Calculated properties

Crystal & Space group & Case & Method & Theoretical band gap E_g [eV] & measured \\
\hline
(110)-oriented SnCuSb2 surface & I-42d & 6.5 Å film & PBEsol & 0.00 & - \\
Pd3Eu & - & (111)-oriented slab, about 7 Å thick, with Y for the outermost Eu & r2SCAN & 0.00 & - \\
Ca2KRbSb2 & P4mm & - & HSEsol & 2.03 & - \\
Ag3CuP4Se4 & Pm & - & HSE06 & 0.00 & - \\
Al3Ta2 & - & (100)-oriented slab, about 9 Å thick, with Ru for the outermost Al & PBEsol & 0.00 & - \\
(100)-oriented NiCo2 surface & I4/mmm & 3.7 Å film & r2SCAN & 0.00 & - \\
(001)-oriented Sc3Se2S surface & Immm & 22.8 Å film & HSE06 & 0.00 & - \\
(101)-oriented InRu2Y3 surface & P4/mmm & 9.8 Å film & HSE06 & 0.00 & - \\
Ag2GeS3 & Imm2 & - & OFR2 & 0.00 & Ag2GeS3 (Cmc21): band gap = 1.98 eV (optical absorption edge) \\
YNb2B6 & P6/mmm & (10-10) surface, 4.7 Å film & HISS & 0.00 & - \\
RuTi2Si2 & - & (100)-oriented slab, about 9 Å thick (on the ordered crystal's own axes), with Hf for the outermost Ti & HSE06 & 0.00 & - \\
(101)-oriented NbTiGe surface & P4/nmm & 9.7 Å film & vdW-DF3-opt2 & 0.00 & - \\